First-principles data

crystal; space group; case; theory; remark; average volume per atom [Å³ per atom]; experiment
hexagonal As1 Ba1 Pd1; P-6m2; -; LAK; -; 27.6; -
triclinic C24H12B2N4S4; P-1; under 1 GPa pressure; HSE06+D3(BJ); -; 11.4; C24H12B2N4S4 (P-1) at ambient pressure: volume = 12.65 Å³/atom (173 K, diffraction)
tetragonal Be2 Cd1 Hg1 S4; I-42m; -; MACE-MPA-0 (machine-learned potential); -; 19.8; -
monoclinic As4 C2 Cl1 F1 La2; Pm; under 2 GPa pressure; rMS-RPBEl; -; 20.7; -
monoclinic arsenic selenide; C2/m; [010] axis strained uniaxially by +1%; r²SCAN+D3(BJ); -; 24.0; unstrained As2Se3 (C2/m): volume = 23.13 Å³/atom (diffraction)
orthorhombic C1 F1 N1; Pmmn; -; LDA; doubtful: it relaxed to a cell whose proportions differ from the given one's by over 8%; 14.9; -
monoclinic La2 O6 Sc1 Y1; P21/c; +1.6% equibiaxial strain in (001); HSE06; -; 14.5; -
Zn4TeSSe2; Pm; Pm order with 62% unlike pairs; PET-OMat-S (machine-learned potential); -; 24.2; -